{"formula": "copper(I) thiocyanate (CuSCN)", "sg": "Pbca, orthorhombic", "case": "on the r2SCAN structure", "xc": "r²SCAN0", "calculated smallest direct band-gap energy Eg,dir [eV]": 4.65, "experimental value": "CuSCN (rhombohedral beta-CuSCN, R3m): smallest direct gap = 3.84 eV (film, UV-vis absorption)"}
{"formula": "CsBa2SnS4Cl", "sg": "P21/c", "xc": "HSE06", "formation energy from the elements [eV per atom]": -1.7}
{"formula": "Cs2Hg3S4", "sg": "Ibam, orthorhombic", "xc": "r²SCAN, corrected for spin-orbit coupling", "calculated smallest direct band-gap energy Eg,dir [eV]": 2.26, "experimental value": "optical gap = 2.8 eV (roughly, at an unstated temperature)"}
{"formula": "Ta5Ge3", "sg": "I4/mcm, tetragonal", "xc": "PBEsol", "unit-cell parameter c [Å]": 11.963, "experimental value": "a = 6.599, c = 12.01 Å (α)"}
{"formula": "scheelite-type SrMoO4", "sg": "I41/a", "xc": "SCAN", "calculated smallest direct band-gap energy Eg,dir [eV]": 4.12}
{"formula": "sodium metasilicate (Na2SiO3)", "sg": "Cmc2_1, orthorhombic", "xc": "r2SCAN", "calculated E_gap [eV]": 4.6}
{"formula": "CeRhIn5", "sg": "P4/mmm", "xc": "PBEsol", "Ce spin magnetic moment ms [μ_B]": 0.63, "experimental value": "ordered moment = 0.8 μB (tetragonal, for Ce)"}
{"formula": "dicalcium cuprate (Ca2CuO3)", "sg": "Immm, orthorhombic", "xc": "BEEF-vdW, Reuss's bound, as under hydrostatic pressure", "incompressibility [GPa]": 100}